First-principles data

pyrite FeS2 / rev-vdW-DF2 / length of lattice vector a: 5.387 Å [experiment: a = 5.418 Å (diffraction)]
BaB6 (Pm-3m) / optB86b-vdW / bulk modulus B0: 149 GPa